Calculated properties

Zr3Mo3Ge2Si [P-62m], on the lattice of Zr3Ru3Ge2Si by DFT (r2SCAN) => density of states within about 0.2 eV of the Fermi energy 0.992 states/eV per atom
Ge3Bi2Te6 [R3m], at 4 GPa by rVV10 => cell volume per atom 29.4 Å³ per atom; vs experiment: Ge3Bi2Te6 (R3m) at ambient pressure: volume = 28.37 Å³/atom (diffraction)
Co [Fm-3m], spins up-up-down-down by DFT-LDA => net spin moment 0.00 μB/atom; vs experiment: Co (fcc, Fm-3m): saturation moment per atom = 1.75 μB (0 K)
Ba3V2O7 [I4/mmm] by SOGGA11 => net spin moment 0.03 μB/atom
Sc2GeSe4 [Fd-3m] by DFT-LDA => average electron effective mass 0.54 mₑ
MgHg4S2Se3 [R3m] by PET-OMat-S (machine-learned potential) => ΔE_f -0.39 eV/atom
Mg3Nb2O8 [C2/m], -3% uniaxial strain along [100] by DFT (r2SCAN) => d_max from Mg to its first coordination shell 2.101 angstrom, avg. transverse strain ε_T 1.212 %
ordered IrIn0.2Al0.8 [P4/mmm] by PET-OMAD-S (machine-learned potential) => C44 98.31 GPa, isotropic Poisson ratio (VRH) 0.310, polycrystalline longitudinal sound velocity 4.887 km s⁻¹, speed of sound (shear waves, polycrystal) 2.563 km s⁻¹, Debye temperature (elastic) 353.8 K
Sc4In3N7 [I4/mmm], I4/mmm order with 57% unlike pairs by hybrid DFT (HSE06) => ΔE_f -1.07 eV/atom
CuCoC4N4Se4 [I-4] by DFT (PBEsol) => mass density 3.045 g/cm^3, ⟨d_NN⟩ 1.489 angstrom, cell parameter a 11.02 angstrom, lattice parameter c 4.870 angstrom, ⟨d⟩ from the Cu site to its 4 NNs 2.408 angstrom
Sc2Pd3Ag [P4mm], -1% biaxial strain in the (001) plane by MACE-MPA-0 (machine-learned potential) => cell volume per atom 17.6 Å³ per atom
Mn3FePt2Ni6 [Pmm2] by DFT (r2SCAN) => cell volume per atom 12.3 Å³ per atom
TaRuCoGa [F-43m], +2% biaxial strain in the (111) plane by DFT (PBEsol) => cell volume per atom 14.0 Å³ per atom
Zr3O [R-3c] by SCAN+rVV10 => density of states within about 0.2 eV of the Fermi energy 0.389 states/eV per atom
RbLiGeF6 [P312] by BLYP => cell volume per atom 16.8 Å³ per atom
Co2Ni2In2BiSb [Pm] by OFR2 (remark: doubtful: it includes the strain energy of another functional's geometry) => ΔE_f -0.02 eV/atom